Computed values

compound  symmetry  system  method  remark  result  measured
Lu2Al2GaN5  R-3m  -  HSE06  without LO-TO splitting  highest zone-center phonon frequency 739 cm⁻¹  -
Nb2W5  R-3m  +1% biaxial strain parallel to (0001), zero out-of-plane strain  HSE06  -  calculated band gap 0.00 eV  -
TiNbAl  P63/mmc  -  MACE-MPA-0 (machine-learned potential)  without LO-TO splitting  highest zone-center phonon frequency 348 cm⁻¹  -
Mg2Cd4Se3STe2  P1  -  PET-OMAD-S (machine-learned potential)  -  bulk modulus 46 GPa  -
CO2  R-3c  -  optB88-vdW  -  volume 13.7 Å³ per atom  CO2 (Pa-3): volume 14.82 Å³/atom (150 K, diffraction)
Si4C3Ge  P-43m  at a pressure of 16 GPa  r²SCAN  -  lattice constant a 4.533 Å; density 3.939 g/cm³; mean distance to the nearest neighbour 1.939 Å; shortest distance from C to its first shell of neighbours 1.909 Å; longest distance from C to its first shell of neighbours 1.909 Å; change in volume -7.924 %  -
Mo2RuNi  P4/mmm  -  PET-OMat-S (machine-learned potential)  -  volume 13.9 Å³ per atom  -
NbMnTe4  P2/m  constrained to the IrMnTe4 lattice  PBEsol+DMFT  -  largest lasting moment of a d shell in the paramagnet 3.403 μB; largest instantaneous moment of a d shell 3.573 μB  -